First-principles data

Compound & Space group & System & Method & Remark & Result & observed \\
\hline
Ti$_4$ZrHfN$_6$ & P3m1, no. 156 & - & PET-OMat-S (machine-learned potential) & - & shear modulus (Hill average) 146.0 GPa; Young's modulus (Hill average) 367.7 GPa; elastic constant C11 434.3 GPa; elastic constant C12 147.7 GPa; elastic constant C13 175.7 GPa; elastic constant C33 424.0 GPa & - \\
rock-salt BaSe & Fm-3m & at 0.5 GPa & r²SCAN & without LO-TO splitting & top optical phonon 111 cm⁻¹ & BaSe (Fm-3m) at ambient pressure: highest zone-centre phonon = 100 cm⁻¹ (infrared reflection TO mode) \\
PtPdGeSi & P21/m & - & DFT-LDA & doubtful: it includes the strain energy of another functional's geometry & energy of formation -0.6 eV per atom & - \\
PbSnSe$_2$ & P4/nmm, no. 129 & - & DFT-LDA & - & lowest optical phonon at the zone centre (negative if imaginary) 19.59 cm⁻¹ & - \\
Al3B5N8 & Amm2 & - & PBEsol+D3(BJ) & - & mean electron mass 0.51 electron masses & - \\
Cs2PbSnICl5 & Pmmm & - & rSCAN & - & theoretical smallest direct gap 1.421 eV & - \\
lanthanum oxyiodide & P4/nmm, no. 129 & - & PET-MAD-S 1.6+D3(BJ) (machine-learned potential) & - & volume 26 Å³ per atom & volume = 26.12 Å³/atom (diffraction) \\
C15 Al$_2$Sc & - & - & GGA-PBE & - & lowest optical phonon at the zone centre (negative if imaginary) 158.3 cm⁻¹ & - \\
Mo$_3$W$_4$ & C2/m, no. 12 & -0.75% uniaxial strain along [001] & EAM (force field) & - & energy relative to the unstrained cell 1.038 meV/atom; uniaxial stress, positive in tension -2.802 GPa & - \\
CuGe2Zn3O6 & P4mm & - & rev-vdW-DF2 & - & lattice constant a 3.866 Å; lattice constant c 11.11 Å; density 5.009 g/cm³; mean distance to the nearest neighbour 2.033 Å; shortest distance from O to its first shell of neighbours 1.964 Å; longest distance from O to its first shell of neighbours 2.162 Å & - \\
In$_2$CuAg$_5$ & Pmm2, no. 25 & - & PET-OMAD-S (machine-learned potential) & - & volume 17 Å³ per atom & - \\
anti-Ruddlesden-Popper Ba$_4$Sb$_2$O & - & - & GGA-PBEsol & - & volume 36 Å³ per atom & volume = 33.55 Å³/atom (diffraction) \\